Experimentally, unstrained GaN (wurtzite, P63mc) has a band gap of 3.4 eV (optical). DD-RSH-CAM predicts that rock-salt GaN (Fm-3m) (+1.5% biaxial strain in the (110) plane) has a calculated minimum direct band gap of 3.830 eV.
LDA predicts that Ba3ZnAs2O (P4/mmm) (at 2 GPa) (remark: doubtful: the gap is so narrow that the bands may be crossed or inverted) has a calculated minimum direct band gap of 0.045 eV.
HSE06 gives Y3ScO6 (R-3) (at 16 GPa) a calculated minimum direct band gap of 6.696 eV.
r2SCAN+SOC predicts that WMo2S2Se2Te2 (P3m1) (-3% biaxial strain in the (0001) plane) (remark: doubtful: the gap is so narrow that the bands may be crossed or inverted) has a calculated minimum direct band gap of 0.552 eV.
TASK gives InSiS3 (P-31m) (+3% uniaxial strain along [1-100], other dimensions held) a calculated minimum direct band gap of 2.674 eV.
HSE06 predicts that AlBNP (C2/m) (at 10 GPa) has a calculated minimum direct band gap of 2.322 eV and a hole eff. mass (directional harmonic avg.) of 0.542 mₑ.
PBE0 predicts that As4GeS8 (F-43m) (at 3 GPa) has a calculated minimum direct band gap of 2.853 eV and an optical transition energy (median) of 5.216 eV.
HSE06+D3 predicts that CO2 (Pnma) (started as Pnma) has a calculated minimum direct band gap of 8.437 eV.
HSE06 predicts that ZnY2GeN4 (I-42m) has a calculated minimum direct band gap of 2.904 eV.
r2SCAN+D3(BJ) predicts that Bi2TeI (R-3m) (-0.8% biaxial strain in the (0001) plane) has a calculated minimum direct band gap of 0.196 eV.
HSE06@PBE predicts that MgZnSSe (R3m) has a calculated minimum direct band gap of 2.985 eV.
r²SCAN gives I3F (Cmc21) a calculated minimum direct band gap of 1.657 eV.
vdW-DF-cx gives C32H30O8S2 (P-1) (at 1.5 GPa) a calculated minimum direct band gap of 0.715 eV.
evGW0@r2SCAN predicts that Ge2H6O2S (Cmcm) (-2.25% uniaxial strain along [010]) has a calculated minimum direct band gap of 5.690 eV.
r²SCAN gives CS2 (Cmce) (at 3 GPa) a calculated minimum direct band gap of 2.590 eV.
DD-r2SCANH predicts that NaScAg2Cl6 (R3) (at 1.5 GPa) has a calculated minimum direct band gap of 5.757 eV.
GW (G0W0 from r2SCAN) gives SO2 (Aea2) (+2% uniaxial strain along [010]) a calculated minimum direct band gap of 7.689 eV.
HSE06 gives Cs3MoO3Br3 (R3) a calculated minimum direct band gap of 3.974 eV and a hole eff. mass (directional harmonic avg.) of 1.623 mₑ.
LDA predicts that Ba2PbS3 (P-3m1) has a calculated minimum direct band gap of 1.845 eV.
Experimentally, MgSiAs2 (I-42d) has an optical gap of 1.83 eV (at an unstated temperature). QSGW gives chalcopyrite MgSiAs2 (I-42d) a calculated minimum direct band gap of 1.980 eV and an optical transition energy (median) of 5.033 eV.
PBEsol predicts that Ba8Te3SeH8 (C2/m) has a calculated minimum direct band gap of 1.626 eV.
Experiment gives unstrained Li3TaO4 (C2/c) a smallest direct gap of 4.85 eV (diffuse reflectance). HSE12 predicts that β-Li3TaO4 (-3% uniaxial strain along [100]) has a calculated minimum direct band gap of 6.782 eV.
PBEsol gives Pb2Mg2S3Se (R3m) a calculated minimum direct band gap of 1.140 eV.
evGW0@PBEsol predicts that RbLiCuAs (P21/m) (+1% biaxial strain in the (001) plane) has a calculated minimum direct band gap of 1.368 eV.
HSE06 predicts that MgScAlTe4 (I-4) (+1% uniaxial strain along [110]) has a calculated minimum direct band gap of 2.511 eV, an energy relative to the unstrained structure of 0.375 meV per atom and a stress along the uniaxial loading direction (positive for tension) of 0.351 GPa.
mBJ gives InAl2GaAs2Sb2 (Cm) a calculated minimum direct band gap of 1.045 eV.
GW (G0W0 from r2SCAN) gives BaSrLaBiO6 (Cm) (on the lattice of BaSrLaTaO6) a calculated minimum direct band gap of 4.488 eV and an optical transition energy (median) of 10.11 eV.
rev-vdW-DF2 predicts that Ga5Al3Te3Se5 (P3m1) (at 0.5 GPa) has a calculated minimum direct band gap of 0.468 eV.
Experimentally, ZnSnP2 (chalcopyrite, I-42d) has a band gap of 1.45 eV (300 K, direct, undoped). HSE06 predicts that chalcopyrite-type ZnSnP2 (+1% biaxial strain in the (001) plane) has a calculated minimum direct band gap of 1.613 eV, an optical transition energy (median) of 4.993 eV, an energy relative to the unstrained structure of 1.490 meV per atom and a mean in-plane stress (negative in compression) of 1.089 GPa.
evGW0@r2SCAN gives Be2Cd3SSe4 (I-4m2) a calculated minimum direct band gap of 2.166 eV.
M08-HX predicts that GaSe2 (P1) (+2.4% uniaxial strain along [100], other dimensions held) has a calculated minimum direct band gap of 4.040 eV.
HSE06 gives Ge2ZrSnO6 (Pm) a calculated minimum direct band gap of 3.933 eV.